Computed values

Al3N7Sc4 (space group R3m) | DFT (PBEsol) | formation energy: -1.72 eV/atom
ordered Ge0.25Si0.75 (space group Fmm2), -1% uniaxial deformation along [001] | Tersoff (force field) | lowest optical phonon at the zone centre (negative if imaginary): 206.8 cm⁻¹
HgPbSSe (space group R3m) | DFT-LDA | formation energy: -0.21 eV/atom
CGeSnTa (space group P3m1), P = 4 GPa | DFT (PBEsol) | volume: 18.2 Å³/atom
NaAlGa (space group P4/nmm) | PBE+D3(BJ) (remark: doubtful) | density of states within about 0.2 eV of the Fermi level: 0.370 states/eV per atom
Cu5Ni2 (space group R-3m), (0001) plane strained biaxially by +2.4%, remaining dimensions unchanged | MEAM (force field) | energy relative to the unstrained cell: 14.02 meV/atom | mean in-plane stress, positive in tension: 7.554 GPa
LaRh3Ga2 (space group P6/mmm), +2% biaxial strain in the (0001) plane, other dimensions held | DFT (PBE) (remark: doubtful: the k-mesh, or the interpolation on it, may be too coarse) | density of states within about 0.2 eV of the Fermi level: 0.570 states/eV per atom
CoLi7Mn4O12 (space group C2), biaxially strained by +1% in the (001) plane | DFT-LDA (remark: not the ground state) | calculated band gap: 0.00 eV
ordered WS1.5Se0.5, nanosheet, uniaxial strain of +0.5% parallel to the shortest primitive vector | DFT (r2SCAN) (remark: doubtful) | electron affinity: 3.56 eV
CuMg4O5 (space group R-3m) | MACE-MPA-0 (machine-learned potential) | volume: 9.7 Å³/atom
BaCaFeH6 (space group F-43m) | DFT (PBEsol) | lattice constant a: 7.438 Å | density: 3.863 g/cm³ | mean distance to the nearest neighbour: 1.835 Å
InN6Sc4Y (space group C2/m), (001) plane strained biaxially by +2.4%, remaining dimensions unchanged | DFT (r2SCAN) | mean distance to the nearest neighbour: 2.274 Å | shortest distance from Y to its first shell of neighbours: 2.343 Å | longest distance from Y to its first shell of neighbours: 2.416 Å
tetragonal NbRu, P = 12 GPa | PET-OMat-S (machine-learned potential) (remark: without LO-TO splitting) | highest zone-center phonon frequency: 181 cm-1
full-Heusler NbFe2Al (space group Fm-3m) | DFT (PBE) (remark: without LO-TO splitting) | highest zone-center phonon frequency: 333 cm-1
Ga2O3 (space group R-3c), cell parameters taken from Al2O3 | HSE06@PBE | calculated smallest direct gap: 5.934 eV; vs experiment: unstrained Ga2O3 (corundum, R-3c): smallest direct gap = 5.32 eV
Na4O5Te (space group P-1), P = 16 GPa | DFT (PBE) | mean electron effective mass: 0.49 m_e
AlB3N4 (space group P-6m2), P = 1.5 GPa | MACE-MPA-0+D3(BJ) (machine-learned potential) | volume: 10.2 Å³/atom
B2 NiAl (space group Pm-3m), +1.6% biaxial strain in the (111) plane | DFT (r2SCAN) (remark: without LO-TO splitting) | highest zone-center phonon frequency: 319 cm-1
CNb (space group P-6m2), cell parameters taken from NbN | DFT (PBE) | density of states within about 0.2 eV of the Fermi level: 0.743 states/eV per atom | mean Fermi velocity: 3.987 10⁵ m/s
FeIr3Sn4 (space group R3) | DFT (PBEsol) (remark: not the ground state) | volume: 16.9 Å³/atom
In2GaAlAs4 (space group Pmm2), on the lattice of In2GaAlSb4 | r2SCAN0 (remark: doubtful: the run may have ended in a false, metastable or unconverged electronic or spin state) | calculated band gap: 0.72 eV
ordered ScIn0.5Al0.5O3 (space group R3), R3 chemical order, 54% hetero-pairs | rSCAN | calculated band gap: 4.70 eV
Ba2NbO6Pb (space group P4/mmm) | DFT (PBEsol) | density: 7.280 g/cm³ | mean distance to the nearest neighbour: 2.230 Å | lattice constant a: 4.219 Å | lattice constant c: 8.594 Å | mean distance from the Ba site to its 12 nearest neighbours: 3.005 Å
Se2Ti, nanosheet, both in-plane lattice constants changed by -1.5% | PET-MAD-S 1.6 (machine-learned potential) | energy relative to the unstrained cell: 4.262 meV/atom | mean in-plane stress, positive in tension: -1.270 N/m
cubic perovskite CdCl3Cs, biaxially strained by +1% in the (001) plane | DFT-LDA | calculated smallest direct gap: 2.280 eV; vs experiment: unstrained CdCl3Cs (P63/mmc): optical gap = 4.75 eV (optical absorption)
ZrTiSi2 (space group Cmmm) | vdW-DF-cx | formation energy: -0.59 eV/atom
C5Ta8 (space group R-3m) | SevenNet-l3i5 (machine-learned potential) | bulk modulus: 237 GPa
Al2O6YYb (space group P-3m1), [1-100]–[0001] shear strain: +2.4% | DFT (PBEsol) (remark: doubtful; 4f levels left out) | calculated band gap: 3.61 eV
In5YN6 (space group P31m) | GFN1-xTB (tight binding) | lowest optical phonon at the zone centre (negative if imaginary): 65.68 cm⁻¹
FeMn3P8 (space group P2/m) | DFT (PBE) | net magnetic moment: 0.25 μB/atom
Sn2Ge5Si (space group R3m) | DFT-LDA | formation energy: 0.07 eV/atom
4H-CSi | optB86b-vdW | calculated band gap: 2.25 eV; vs experiment: band gap = 3.3 eV (4H, indirect)